Q: What does r²SCAN+D4 give for Au2Sb3 (space group P63/mmc)?
A: The density ρ is 10.50 g/cm3 and the total DOS at the Fermi energy is 0.422 per eV per atom.

Task: estimate the DFT-r2SCAN result for a (01-12) slab of ordered Mg0.5Hg0.5O (space group R-3m).
Answer: surface energy σ 0.51 J/m²

Q: What does DFT-r2SCAN give for RuS (space group F-43m)?
A: The volume is 17.3 Å³/atom.

Task: estimate the DFT-r2SCAN result for a (1 0 0) slab of ZnIrZr2 (space group P21/m).
Answer: surface energy σ 1.62 J/m²

Q: What does r²SCAN+rVV10 give for a (3 2 1) slab of CsCl-type YSb (space group Pm-3m)?
A: The WF is 4.02 eV.

Q: What does DFT-r2SCAN give for a (3 1 1) slab of Fe4MnZnO8 (space group F-43m) (remark: may be polar)?
A: The surface energy σ is 1.30 J/m².

Task: estimate the the study of adsorption in HSE06+D4 (starting from r²SCAN's structures) result for a (1 0 0) slab of GaAu8K4 (space group C2/m) (remark: on one of two sides that nearly tie).
Answer: energy change on hydrogen adsorption using the HSE06 hybrid functional with Grimme's D4 dispersion -0.47 eV

Task: estimate the G0W0 with spin-orbit coupling result for ZnBa2TeO6 (space group Fm-3m).
Answer: computed electronic band gap 3.17 eV
Measurements on ZnBa2TeO6 (12-layer polytype, R-3m) find a band gap of 3.52 eV (powder, UV-visible absorption).

Q: What does DFT-r2SCAN give for a (1 2 -1) slab of Bi15SbO24 (space group P1)?
A: The surface energy σ is 0.19 J/m².

Q: What does DFT-HSE06 give for GdSeI (space group Pmmn)?
A: The computed electronic band gap is 3.08 eV.

Q: What does DFT-r2SCAN give for ordered ScTe0.5Se0.5 (space group R3m)?
A: The volume is 22.7 Å³/atom.

Task: estimate the DFT-r2SCAN result for Ga2Co3Mn (space group Cmmm).
Answer: ΔE for the lowest-energy site swap of two unlike atoms 0.03 eV

Q: What does DFT-r2SCAN give for a (0 1 2) slab of VCuK2Se4 (space group Fddd)?
A: The surface energy σ is 0.20 J/m².

Q: What does DFT-r2SCAN give for a (0 0 1) slab of Be2Ta5As (space group I4/mcm)?
A: The WF is 4.22 eV.

Q: What does DFT-r2SCAN give for Ta3BiGd12O28 (space group C2/m)?
A: The G is 80 GPa and the elastic modulus (E) is 201 GPa.

Q: What does DFT-r2SCAN give for Rh6AgIn5 (space group Cmmm)?
A: The magnetic moment per atom is 0.00 μB/atom.